Simulation summary

When MoN2 (P6_3/mmc) (15 GPa) is calculated with PET-OMat-S+D3(BJ) (machine-learned potential), the average volume per atom is 9.0 Å³/atom.

When AuCaSnZn2 (I4mm) is calculated with r2SCAN+SOC, the formation energy is -0.46 eV/atom.

We ran r2SCAN+rVV10 on Co4NbRh (F-43m) and found that its net magnetization is 1.19 μB/atom.

When Ga2PtRh3 (P2/m) ((001) biaxial strain, ε = +3%) is calculated with TM, the electronic density of states near the Fermi level (within about 0.2 eV) is 0.735 states/eV per atom.

When Ge4TaV (C2/m) (20 GPa) is calculated with TM (remark: doubtful: the cell isn't fully relaxed), the electronic density of states near the Fermi level (within about 0.2 eV) is 0.301 states/eV per atom.

In experiments on Bi0.5Na0.5TiO3 (rhombohedral perovskite, R3c), the band gap is 3.3 eV. When NaBiTi2O6 (P4mm) is calculated with CAM-B3LYP+SOC, the calculated E_gap is 6.74 eV.

When Ba2H2S (I4/mmm) is calculated with hybrid DFT (HSE06), the highest Gamma-point phonon wavenumber of the calculated cell is 920.9 cm^-1.

As measured, unstrained Al4C3 (R-3m) has a volume of 11.42 Å³/atom (diffraction). When rhombohedral Al4C3 (R-3m) (+2% uniaxial strain along [11-20]) is calculated with DFT (PBEsol), the average volume per atom is 11.6 Å³/atom.

We ran r2SCAN+rVV10 on Ge4SSe4Sn (R3m) (+2.25% strain applied along the [1-100] axis) and found that its strain energy Es is 2.047 meV/atom and its tension-positive uniaxial stress is 1.121 GPa.

When AgCuAlIn3 (I212121) is calculated with hybrid DFT (HSE06), the average volume per atom is 21.4 Å³/atom.

We ran rVV10 on Ag2O4SiZn (Pc) and found that its calculated E_gap is 0.51 eV.

We ran optB88-vdW on AlCo2Si (P4/mmm) and found that its electronic density of states near the Fermi level (within about 0.2 eV) is 0.370 states/eV per atom, its Fermi-surface average of vF is 4.616 10⁵ m/s, its spin polarization near EF is 32.16 % and its largest on-site spin moment is 0.599 μ_B.